crystal; space group; case; theory; result; experimental value
A15 Zr3Sn; Pm-3n; -; PBEsol; volume per atom 21.6 Å³ per atom; volume = 22.31 Å³/atom (diffraction)
cubic WNi2Al; Fm-3m; in the unit cell of TiNi2Al; PBEsol; "density of electronic states g(E) within roughly 0.2 eV on either side of the Fermi level 0.634 states/eV per atom; mean Fermi velocity ⟨vF⟩ 4.093 10⁵ m/s; arithmetic mean of the Voigt and Reuss shear moduli 55.66 GPa; polycrystalline Young's modulus (Hill) 155.1 GPa; elastic modulus C11 263.8 GPa; elastic modulus C12 231.7 GPa"; -
CuAl2-type In2Cu; I4/mcm; -; PBEsol; volume per atom 19.2 Å³ per atom; -
rhombohedral BiAlO3; R3m; -; r2SCAN; calculated band gap 3.06 eV; -